| Crystal | Space group | System | Theory | Mean atomic volume [Å^3/atom] | expt. |
|---|---|---|---|---|---|
| double perovskite ScBa2SbO6 | - | +1.5% isotropic strain within the (001) plane | PET-OMAD-S (machine-learned potential) | 14.1 | - |
| YLaSiSe | R3m, No. 160 | - | LDA | 25.4 | - |
| BaB2HfO6 | R-3c, No. 167 | - | r²SCAN | 13.0 | BaB2HfO6 (R3c): volume = 13.00 Å³/atom (295 K, diffraction) |
| Zr2TeSe6 | C2/m | - | r²SCAN | 27.8 | - |